r²SCAN gives the sodium oxide Na2O [P42/mnm] a crystallographic density D_x of 2.096 g/cm³, an average nearest-neighbour interatomic distance of 2.279 angstrom, a unit cell dimension a of 5.196 angstrom, a c-axis lattice parameter of 3.638 angstrom and an average distance from the Na site to its 3 nearest neighbors of 2.288 angstrom. When Na2O (Fm-3m) is measured, the density is 2.36 g/cm³.

GGA-PBEsol predicts that the uranium antimonide USb [P63/mmc] (started as NiAs type) has a crystallographic density D_x of 10.62 g/cm³, an average nearest-neighbour interatomic distance of 3.050 angstrom, a unit cell dimension a of 4.634 angstrom, a c-axis lattice parameter of 6.051 angstrom and a shortest distance between uranium and a neighbouring atom of 3.026 angstrom. In the lab, USb (NaCl type, Fm-3m) shows a density of 9.98 g/cm³.

r²SCAN predicts that the Nb-V compound Nb10V [C2/m] has a crystallographic density D_x of 8.400 g/cm³, an average nearest-neighbour interatomic distance of 2.794 angstrom, a unit cell dimension a of 13.48 angstrom, a b-axis length of 4.648 angstrom, a c-axis lattice parameter of 7.122 angstrom and a β (conventional cell) of 119.8 deg.

HSE gives Cs2LuScS4 [R-3m] a crystallographic density D_x of 4.734 g/cm³, an average nearest-neighbour interatomic distance of 2.870 angstrom, a unit cell dimension a of 3.950 angstrom, a c-axis lattice parameter of 47.82 angstrom and an average distance from the S site to its 3 nearest neighbors of 2.679 angstrom.

HSE gives Pb3HgSe2Te2 [Amm2] a crystallographic density D_x of 7.953 g/cm³, an average nearest-neighbour interatomic distance of 2.862 angstrom, a unit cell dimension a of 4.467 angstrom, a b-axis length of 11.95 angstrom, a c-axis lattice parameter of 9.661 angstrom and an average distance from the Pb site to its 4 nearest neighbors of 3.084 angstrom.

r²SCAN predicts that the Mg-Pd-Cu compound MgPd4Cu4 [I4/mmm] has a crystallographic density D_x of 9.562 g/cm³, an average nearest-neighbour interatomic distance of 2.599 angstrom, a unit cell dimension a of 7.973 angstrom, a c-axis lattice parameter of 3.848 angstrom and an average distance from the Cu site to its 12 nearest neighbors of 2.665 angstrom.

r²SCAN gives Ti6C5Se [C2/m] a crystallographic density D_x of 5.199 g/cm³, an average nearest-neighbour interatomic distance of 2.123 angstrom, a unit cell dimension a of 5.528 angstrom, a b-axis length of 9.541 angstrom, a c-axis lattice parameter of 5.489 angstrom and a β (conventional cell) of 109.9 deg.

rev-vdW-DF2 gives ZnSc2GeO6 [P-3m1] a crystallographic density D_x of 4.455 g/cm³, an average nearest-neighbour interatomic distance of 1.998 angstrom, a unit cell dimension a of 3.270 angstrom, a c-axis lattice parameter of 13.04 angstrom and an average distance from the Sc site to its 4 nearest neighbors of 1.952 angstrom.

HSE06+D3 predicts that AsGaO3 [P4mm] has a crystallographic density D_x of 5.554 g/cm³, an average nearest-neighbour interatomic distance of 1.894 angstrom, a unit cell dimension a of 3.483 angstrom, a c-axis lattice parameter of 4.748 angstrom and an average distance from the As site to its 4 nearest neighbors of 2.058 angstrom.

r²SCAN gives the Nb-Ir-Mn compound Nb2Ir5Mn [Amm2] a crystallographic density D_x of 16.76 g/cm³, an average nearest-neighbour interatomic distance of 2.708 angstrom, a unit cell dimension a of 4.458 angstrom, a b-axis length of 5.591 angstrom, a c-axis lattice parameter of 9.553 angstrom and an average distance from the Nb site to its 12 nearest neighbors of 2.770 angstrom.

r²SCAN predicts that the Sr-Au-Al-Pb compound Sr2Au3AlPb4 [P-4m2] has a crystallographic density D_x of 9.929 g/cm³, an average nearest-neighbour interatomic distance of 2.974 angstrom, a unit cell dimension a of 4.663 angstrom, a c-axis lattice parameter of 12.47 angstrom and an average distance from the Pb site to its first coordination shell of 2.894 angstrom.

rev-vdW-DF2 gives ScICl [P1] (Cm order) a crystallographic density D_x of 4.058 g/cm³ and an average nearest-neighbour interatomic distance of 2.689 angstrom.

r²SCAN predicts that the Cr-Ni compound Cr3Ni [Cmmm] has a crystallographic density D_x of 8.047 g/cm³, an average nearest-neighbour interatomic distance of 2.414 angstrom, a unit cell dimension a of 2.906 angstrom, a b-axis length of 3.854 angstrom, a c-axis lattice parameter of 7.910 angstrom and an average distance from the Ni site to its 14 nearest neighbors of 2.581 angstrom.

GGA-PBEsol gives the Rh-Fe compound Rh8Fe [I4/mmm] a crystallographic density D_x of 12.22 g/cm³, an average nearest-neighbour interatomic distance of 2.635 angstrom, a unit cell dimension a of 7.975 angstrom, a c-axis lattice parameter of 3.757 angstrom and an average distance from the Fe site to its 12 nearest neighbors of 2.642 angstrom.

r²SCAN predicts that the Pt-Cu compound PtCu3 [Pm-3m] (+3% uniaxial strain along [110]) has a crystallographic density D_x of 12.70 g/cm³, an average nearest-neighbour interatomic distance of 2.597 angstrom, a shortest Cu–neighbor distance in the first coordination shell of 2.597 angstrom, a distance from Cu to its farthest first-shell neighbor of 2.684 angstrom and an average lateral strain of -1.055 %.

r²SCAN gives VBBiO [P4/nmm] a crystallographic density D_x of 7.657 g/cm³, an average nearest-neighbour interatomic distance of 2.296 angstrom, a unit cell dimension a of 3.302 angstrom, a c-axis lattice parameter of 11.41 angstrom and an average distance from the Bi site to its 4 nearest neighbors of 2.940 angstrom.

HSE gives Mg2Cd2ZnS5 [P1] (P1 order with 55% unlike pairs) a crystallographic density D_x of 3.581 g/cm³, an average nearest-neighbour interatomic distance of 2.425 angstrom, a unit cell dimension a of 6.967 angstrom, a b-axis length of 8.079 angstrom and a c-axis lattice parameter of 9.000 angstrom.

GGA-PBEsol gives LiNbO3-type ZnSnO3 a crystallographic density D_x of 6.825 g/cm³, an average nearest-neighbour interatomic distance of 2.007 angstrom, a unit cell dimension a of 5.283 angstrom, a c-axis lattice parameter of 14.02 angstrom and an average distance from the Sn site to its 6 nearest neighbors of 2.080 angstrom. Experimentally, it has a = 5.262, c = 14.003 Å (powder).

r²SCAN predicts that the tantalum niobium oxide TaNbO5 [Pm] (at 10 GPa) has a crystallographic density D_x of 6.810 g/cm³, an average nearest-neighbour interatomic distance of 1.900 angstrom, a shortest Nb–neighbor distance in the first coordination shell of 1.892 angstrom, a distance from Nb to its farthest first-shell neighbor of 2.138 angstrom and a relative volume variation of -10.92 %.

r²SCAN gives MoPd3Te2Se6 [P1] a crystallographic density D_x of 7.094 g/cm³, an average nearest-neighbour interatomic distance of 2.521 angstrom, a unit cell dimension a of 6.617 angstrom, a b-axis length of 6.775 angstrom, a c-axis lattice parameter of 7.399 angstrom and an average distance from the Mo site to its 6 nearest neighbors of 2.589 angstrom.

r2SCAN+D3(BJ) predicts that WNb2S4Se2 [P3m1] has a crystallographic density D_x of 5.952 g/cm³, an average nearest-neighbour interatomic distance of 2.489 angstrom, a unit cell dimension a of 3.321 angstrom, a c-axis lattice parameter of 19.15 angstrom and an average distance from the Nb site to its 6 nearest neighbors of 2.468 angstrom.

GGA-PBEsol gives SnZn3S2Se2 [Cmm2] a crystallographic density D_x of 4.934 g/cm³, an average nearest-neighbour interatomic distance of 2.398 angstrom, a unit cell dimension a of 7.738 angstrom, a b-axis length of 9.098 angstrom, a c-axis lattice parameter of 5.133 angstrom and an average distance from the Sn site to its 4 nearest neighbors of 2.744 angstrom.

r²SCAN gives Hf5Ag3 [P4/mmm] a crystallographic density D_x of 12.57 g/cm³, an average nearest-neighbour interatomic distance of 2.993 angstrom, a unit cell dimension a of 3.162 angstrom, a c-axis lattice parameter of 16.07 angstrom and an average distance from the Ag site to its first coordination shell of 3.020 angstrom.

r²SCAN predicts that ordered AlP0.5As0.5 [P-4m2] has a crystallographic density D_x of 3.067 g/cm³, an average nearest-neighbour interatomic distance of 2.406 angstrom, a unit cell dimension a of 3.942 angstrom, a c-axis lattice parameter of 11.14 angstrom and an average distance from the Al site to its 4 nearest neighbors of 2.413 angstrom.

GGA-PBEsol predicts that the Mn-Fe-Pt compound Mn4Fe4Pt [I4/mmm] has a crystallographic density D_x of 10.38 g/cm³, an average nearest-neighbour interatomic distance of 2.369 angstrom, a unit cell dimension a of 8.574 angstrom, a c-axis lattice parameter of 2.779 angstrom and an average distance from the Pt site to its 8 nearest neighbors of 2.560 angstrom.

GGA-PBEsol predicts that the Ag-Cu compound AgCu [P4/mmm] has a crystallographic density D_x of 10.12 g/cm³, an average nearest-neighbour interatomic distance of 2.691 angstrom, a unit cell dimension a of 2.748 angstrom, a c-axis lattice parameter of 3.725 angstrom and an average distance from the Ag site to its 12 nearest neighbors of 2.710 angstrom. When AgCu (amorphous) is measured, the density is 9.75 g/cm³ (metallic glass).

HSE predicts that AlAsO4 [P1] has a crystallographic density D_x of 2.877 g/cm³, an average nearest-neighbour interatomic distance of 1.672 angstrom, a unit cell dimension a of 7.278 angstrom, a b-axis length of 7.290 angstrom and a c-axis lattice parameter of 8.832 angstrom. In the lab, AlAsO4 (trigonal, P3121) shows a density of 3.359 g/cm³.

r²SCAN predicts that the Cu-Pt-Ni-Al compound Cu2PtNiAl4 [Pmmm] has a crystallographic density D_x of 7.796 g/cm³ and an average nearest-neighbour interatomic distance of 2.545 angstrom.

HSE gives BaSiSb2O8 [C2/m] a crystallographic density D_x of 5.021 g/cm³, an average nearest-neighbour interatomic distance of 1.880 angstrom, a unit cell dimension a of 8.358 angstrom, a b-axis length of 5.434 angstrom, a c-axis lattice parameter of 7.831 angstrom and a β (conventional cell) of 93.09 deg.

GGA-PBEsol gives LaKF4 [P4/mmm] a crystallographic density D_x of 4.181 g/cm³, an average nearest-neighbour interatomic distance of 2.463 angstrom, a unit cell dimension a of 4.049 angstrom, a c-axis lattice parameter of 6.153 angstrom and an average distance from the K site to its 8 nearest neighbors of 2.676 angstrom.

HSE gives the copper aluminum bromide CuAlBr4 [I-4] a crystallographic density D_x of 3.546 g/cm³ and a unit cell dimension a of 6.040 angstrom.

GGA-PBEsol gives NaAlGeSe4 [I-4] a crystallographic density D_x of 3.938 g/cm³, an average nearest-neighbour interatomic distance of 2.454 angstrom, a unit cell dimension a of 6.446 angstrom, a c-axis lattice parameter of 8.900 angstrom and an average distance from the Na site to its 4 nearest neighbors of 2.916 angstrom.